DFT results

Task: estimate the r2SCAN result for a neutral tantalum-on-iron antisite (TaFe) in Ti-Ta-Fe compound Ti₂TaFe in P4/mmm (32-atom cell, from the pure elements).
Answer: formation energy 1.76 eV

In the lab, TiNbCN (alloy, Fm-3m) shows a Young's modulus of 460 GPa (sound velocity) and a Poisson's ratio of 0.22 (sound velocity).
Task: estimate the PBEsol result for TiNbCN in C2/m.
Answer: electronic DOS in a window of about ±0.4 eV centered on the Fermi energy 0.376 states/eV per atom, modulus of rigidity (Hill average) 197.8 GPa, VRH-averaged elastic modulus E 487.3 GPa, Poisson's ratio ν_H in the Hill approximation 0.232, polycrystalline longitudinal sound velocity 9.144 km/s and shear sound speed (polycrystalline) 5.402 km/s

Task: estimate the PBEsol result for a (0 1 0) slab of Co-Sn compound CoSn₄ in Ccce (23.0 Å film).
Answer: work function 4.26 eV

Task: estimate the LDA result for a (101̄0) slab of Y-Pt-Au-In compound Y₃PtAu₂In₃ in P6̄2m (13.3 Å film) (remark: doubtful).
Answer: electronic DOS in a window of about ±0.2 eV centered on the Fermi energy 0.750 states/eV per atom